Calculated properties

CsSnBr$_2$I (space group #38), +2% uniaxial strain along [001]; HSE06@PBE; theoretical lowest direct band-gap energy E$_{dir}$: 0.423 eV [measured: unstrained CsSnBr2I (alloy, Pm-3m): band gap 1.65 eV (optical absorption onset)]
As2Te3 (space group C2/m); optB88-vdW; theoretical lowest direct band-gap energy E$_{dir}$: 0.425 eV [measured: band gap 1.0 eV (monoclinic, 0 K)]
cubic perovskite YAlO$_3$, at 10 GPa; DFT (PBEsol); theoretical lowest direct band-gap energy E$_{dir}$: 3.469 eV
Ba$_2$ScTaO$_6$ (space group #123); HSE06 hybrid DFT; theoretical lowest direct band-gap energy E$_{dir}$: 2.641 eV [measured: Ba2ScTaO6 (Fm-3m): band gap 4.66 eV (powder, diffuse reflectance)]
CsCl-type CsH, +1.5% shear strain between [110] and [001]; DFT-LDA; theoretical lowest direct band-gap energy E$_{dir}$: 2.437 eV [measured: CsH (Fm-3m): band gap 4.4 eV (at zero pressure)]
TiO$_2$ (space group #227); r2SCAN meta-GGA; theoretical lowest direct band-gap energy E$_{dir}$: 3.799 eV [measured: TiO2 (anatase, I41/amd): smallest direct gap 3.5 eV]
Al$_4$As$_3$Sb (space group #160); GW (G₀W₀@PBE); theoretical lowest direct band-gap energy E$_{dir}$: 1.543 eV
Cd$_5$S$_2$SeTe$_2$ (space group #119); DFT (PBE); theoretical lowest direct band-gap energy E$_{dir}$: 0.370 eV